HgHI in P1 was studied in PET-OMat-S+D3(BJ) (machine-learned potential), where its E<sub>f</sub> equals -0.29 eV per atom.

Y<sub>8</sub>CoAgAu in Cm, no. 8 was studied in PBEsol, where its E<sub>f</sub> equals -0.25 eV per atom.

MnNiSe<sub>4</sub> in C2/m, no. 12 was studied in rev-vdW-DF2, where its E<sub>f</sub> equals -0.36 eV per atom.

Within r2SCAN+D4, Ca<sub>3</sub>Sb<sub>2</sub>P in P6<sub>3</sub>, no. 173 is found to have an E<sub>f</sub> of -1.10 eV per atom.

Sc3PdNi2 in P4/mmm was studied in SCAN+rVV10 (remark: doubtful: it includes the strain energy of another functional's geometry), where its E<sub>f</sub> equals -0.69 eV per atom.

Nb<sub>5</sub>Pd<sub>4</sub>Au in P4/mmm, no. 123 was studied in r2SCAN+SOC (remark: doubtful: it includes the strain energy of another functional's geometry), where its E<sub>f</sub> equals -0.28 eV per atom.

Within LDA, Li<sub>2</sub>Ba<sub>2</sub>PSb in P-6m2, no. 187 (remark: doubtful: it includes the strain energy of another functional's geometry) is found to have an E<sub>f</sub> of -0.96 eV per atom.

SbAs<sub>3</sub>N<sub>4</sub>O<sub>4</sub> in P1, no. 1 was studied in MACE-MPA-0 (machine-learned potential), where its E<sub>f</sub> equals -0.18 eV per atom.

Within PBEsol, Al<sub>3</sub>BN<sub>2</sub>P<sub>2</sub> in P3m1, no. 156 is found to have an E<sub>f</sub> of -0.69 eV per atom.

NbFeNiGa in I-4m2 was studied in r2SCAN, where its E<sub>f</sub> equals -0.14 eV per atom.

Within SevenNet-0 (machine-learned potential), MgZn<sub>2</sub>CdO<sub>4</sub> in Pmmm, no. 47 is found to have an E<sub>f</sub> of -1.57 eV per atom.

Within PBEsol, Cd<sub>2</sub>Mg<sub>3</sub>HgZn<sub>2</sub>S<sub>8</sub> in C2, no. 5 is found to have an E<sub>f</sub> of -0.90 eV per atom.

RhPt4 in R-3m was studied in SOGGA (remark: doubtful: it includes the strain energy of another functional's geometry), where its E<sub>f</sub> equals 0.01 eV per atom.

Within r2SCAN, Sc5Co2 in C2/c is found to have an E<sub>f</sub> of -0.17 eV per atom.

MnFe<sub>2</sub>B in I-4, no. 82 was studied in PET-OMat-S (machine-learned potential), where its E<sub>f</sub> equals -0.21 eV per atom.

palmierite-type K<sub>2</sub>PbMo<sub>2</sub>O<sub>8</sub> was studied in r2SCAN+rVV10 (remark: doubtful: it includes the strain energy of another functional's geometry), where its E<sub>f</sub> equals -2.18 eV per atom.

Sr<sub>3</sub>Au<sub>4</sub>Cu<sub>2</sub> in C2/m, no. 12 was studied in HSE06 (remark: doubtful: it includes the strain energy of another functional's geometry), where its E<sub>f</sub> equals -0.53 eV per atom.

Within PBEsol, Zr<sub>4</sub>V<sub>8</sub>W<sub>4</sub>C<sub>7</sub>N in Fmm2, no. 42 is found to have an E<sub>f</sub> of -0.42 eV per atom.

Mo4ReS8Se2 in Cm was studied in HSE06+D3(BJ) (remark: doubtful: it includes the strain energy of another functional's geometry), where its E<sub>f</sub> equals -0.86 eV per atom.

Ti<sub>2</sub>Ag in I4/mmm, no. 139 was studied in HSE06 (remark: doubtful: it includes the strain energy of another functional's geometry), where its E<sub>f</sub> equals -0.05 eV per atom. Measurements on it find a formation enthalpy of -6.901 kJ/mol (powder, direct synthesis calorimetry).

Within SOGGA, MgSc2Au4In in R-3m (remark: doubtful: it includes the strain energy of another functional's geometry) is found to have an E<sub>f</sub> of -0.69 eV per atom.

WPd<sub>12</sub>Sn<sub>3</sub> in P4/mmm, no. 123 was studied in PBEsol, where its E<sub>f</sub> equals -0.41 eV per atom.

Within HSE06+D3(BJ), As<sub>2</sub>PS<sub>6</sub> in P-31m, no. 162 (remark: doubtful: it includes the strain energy of another functional's geometry) is found to have an E<sub>f</sub> of -0.09 eV per atom.

Within r2SCAN, Mg3Cd3SeSTe4 in Cm, No. 8 is found to have an E<sub>f</sub> of -0.92 eV per atom.